## ZrTa3Ge4Te4 (I4mm)
r2SCAN results
remark: doubtful: it includes the strain energy of another functional's geometry
ΔEf: -0.41 eV per atom

## MgPdZnZr (F-43m)
rev-vdW-DF2 results
ΔEf: -0.50 eV per atom

## CGeSi8 (R3m)
r2SCAN results
volume per atom: 18.4 Å3/atom

## CaO8P2Si (C2/m)
RPA@r²SCAN results
ΔEf: -2.79 eV per atom

## lithium orthotantalate (C2/m), -1% biaxial strain in the (001) plane
r2SCAN results
volume per atom: 9.2 Å3/atom
experiment: unstrained Li3TaO4 (C2/c): volume = 9.39 Å³/atom (diffraction)

## Fe2MnSi (Fm-3m), -1.6% biaxial strain in the (110) plane
HSE06 results
remark: doubtful; without LO-TO splitting
highest optical phonon frequency at Γ: 323 cm^-1

## Ga3BP4 (R3m), at 20 GPa
PBEsol results
volume change: -14.18 %

## Ag8ScTi (P4/m)
optB88-vdW results
average DOS within approximately ±0.2 eV of the Fermi level: 0.338 states/eV per atom

## Au2CsK3P2 (Pm)
PBEsol results
conduction-band effective mass: 0.33 m_e

## Ba2Rh2Zn (R-3m)
optB88-vdW results
remark: doubtful: it includes the strain energy of another functional's geometry
ΔEf: -0.30 eV per atom

## NiRh2 (I4/mmm)
HSE06 results
softest optical mode frequency at q = 0 (negative if unstable): 150.7 cm^-1

## Ge2Mo2SiTi3W (Amm2)
PBEsol results
volume per atom: 15.1 Å3/atom

## HgS4Se2Zn5 (P3m1)
PBEsol results
softest optical mode frequency at q = 0 (negative if unstable): 25.16 cm^-1

## ZnScTlSSe3 (P1)
r²SCANh results
calculated band gap: 1.92 eV

## L12 CrNi3, +2% uniaxial strain along [001]
AM05+SOC results
average DOS within approximately ±0.2 eV of the Fermi level: 1.212 states/eV per atom
largest single-site spin moment (m_max): 2.145 Bohr magnetons
maximum magnitude of the site-projected orbital moment: 0.015 Bohr magnetons

## Co3AlGa2 (P-3m1)
PBEsol results
ΔEf: -0.44 eV per atom